Simulation summary

[DFT-PBEsol] Mg3PtAg2 (space group P-3m1, trigonal), compare: mixture: PBEsol band gap = 0.00 eV
[DFT-PBEsol] KMgBi (space group P4/nmm), compare: elements: PBEsol band gap = 0.46 eV; vs experiment: band gap = 0.02 eV (single crystal, 5.2 K, scanning tunnelling spectroscopy)
[DFT-PBEsol] Sc3RhC4 (space group C2/m, monoclinic), compare: mixture: PBEsol band gap = 0.00 eV
[DFT-PBEsol] Zr4Ir (space group I4/m, tetragonal), compare: mixture: PBEsol band gap = 0.00 eV